Calculations on Ga$_{4}$Al$_{3}$N$_{7}$ in R3m with PET-OMat-S (machine-learned potential) yield a K$_{0}$ of 177 GPa.
With PBE, we obtain for TlAlSSe in P4/mmm a Debye temperature derived from elastic moduli of 187.0 K.
With PBEsol, we obtain for NbHf$_{7}$Si$_{8}$ in Pmmm an electronic density of states near the Fermi level (within about 0.4 eV) of 0.506 states/eV per atom.
With RPBE, we obtain for ZrTiNbN$_{3}$ in Imm2 (+1.6% biaxial strain in the (001) plane) an electronic density of states near the Fermi level (within about 0.2 eV) of 0.430 states/eV per atom, a strain energy E$_{s}$ of 8.617 meV/atom and an average in-plane stress (σ$_{xx}$ + σ$_{yy}$)/2 (tensile > 0) of 7.300 GPa.
With LDA, we obtain for In$_{2}$S$_{3}$ in R-3m (-1% uniaxial strain along [1-100]) an atomic volume of 21.2 Å³ per atom. Experiment gives unstrained In2S3 (R-3c) a volume of 21.83 Å³/atom (diffraction).
With r²SCAN, we obtain for an ultrathin sheet of BiTeCl a formation energy per atom of -0.51 eV per atom.
Calculations on HfAlTaN$_{3}$ in P3m1 with LDA yield an atomic volume of 10.0 Å³ per atom.
With LDA, we obtain for Al$_{3}$NP$_{2}$ in P3m1 an atomic volume of 16.5 Å³ per atom.